r²SCAN predicts that a randomly mixed alloy of Lu0.7Bi1.3Sn2O7 (Fd-3m) (remark: The cell didn't keep the structure that is given, since the atoms of one kind of site moved 0.27 Å together, so its values are those of a distorted form) has an average volume per atom of 13.4 Å³/atom.

r2SCAN+U predicts that a randomly mixed alloy of Fe0.5In1.5O3 (R-3c) has an average volume per atom of 12.1 Å³/atom.

r²SCAN predicts that Hf2CuSb3 (P-4m2) has an average volume per atom of 21.7 Å³/atom. In the lab, it shows a volume of 22.03 Å³/atom (diffraction).

r²SCAN predicts that a randomly mixed alloy of Zr3.75La1.25Si4 (P4_12_12) has an average volume per atom of 20.5 Å³/atom.

r²SCAN predicts that a randomly mixed alloy of LaSc0.25Pd0.75O3 (Pnma) has an average volume per atom of 13.1 Å³/atom.

r²SCAN gives a randomly mixed alloy of La0.375Y0.625VO4 (I4_1/amd) an average volume per atom of 14.0 Å³/atom.

r²SCAN predicts that a randomly mixed alloy of Zn0.743Pb0.257Se (F-43m) (remark: The cell didn't keep the structure that is given, since its atoms moved up to 1.6 Å from their sites and it was strained by 9%, so its values are those of a distorted form) has an average volume per atom of 25.6 Å³/atom.

r2SCAN+U predicts that perovskite calcium manganite (Pnma) has an average volume per atom of 10.3 Å³/atom.

r²SCAN gives double perovskite SFRO (I4/m) an average volume per atom of 12.2 Å³/atom.

r²SCAN gives Sc3Se2S2 (C2/m) an average volume per atom of 21.3 Å³/atom.

r2SCAN+U gives Mg2V4O9 (C2/c) an average volume per atom of 9.9 Å³/atom.

r²SCAN predicts that a randomly mixed alloy of Nb0.5V0.5Al3 (I4/mmm) has an average volume per atom of 15.1 Å³/atom.

r2SCAN+U+rVV10 gives Li2WBr6 (R-3) an average volume per atom of 25.7 Å³/atom.

r2SCAN+rVV10 predicts that technetium trichloride (TcCl3) (R-3m) has an average volume per atom of 25.0 Å³/atom. In experiments on it, the volume is 24.70 Å³/atom (140 K, diffraction).

r2SCAN+rVV10 gives FGT (Fe3GeTe2) (P6_3/mmc) an average volume per atom of 19.4 Å³/atom.

r²SCAN predicts that a randomly mixed alloy of Sn0.738Zr0.262O2 (P4_2/mnm) has an average volume per atom of 12.3 Å³/atom.